Computed values

formula, space group, experiment, method, longitudinal sound velocity [km/s], shear-wave speed [km/s], Debye temperature θD [K]
γ-silicon nitride, Fd-3m, "longitudinal speed of sound 12.55 km/s (cubic spinel (gamma), ceramic, Brillouin scattering), transverse speed of sound 7.84 km/s (cubic spinel (gamma), ceramic, Brillouin scattering); Si3N4 (phase not stated): Debye temperature 1150 K", AM05, 12.7, 7.96, 1278
half-Heusler ZrCoSb, -, "longitudinal speed of sound 5.545 km/s (polycrystal, 96% dense, ultrasonic pulse-echo), transverse speed of sound 3.12 km/s (give or take 0.22, at room temperature, by ultrasonic pulse-echo, on a polycrystal), Debye temperature 376 K (polycrystal, 96% dense, from elastic constants, from pulse-echo sound velocities)", MS2, 5.68, 3.27, 409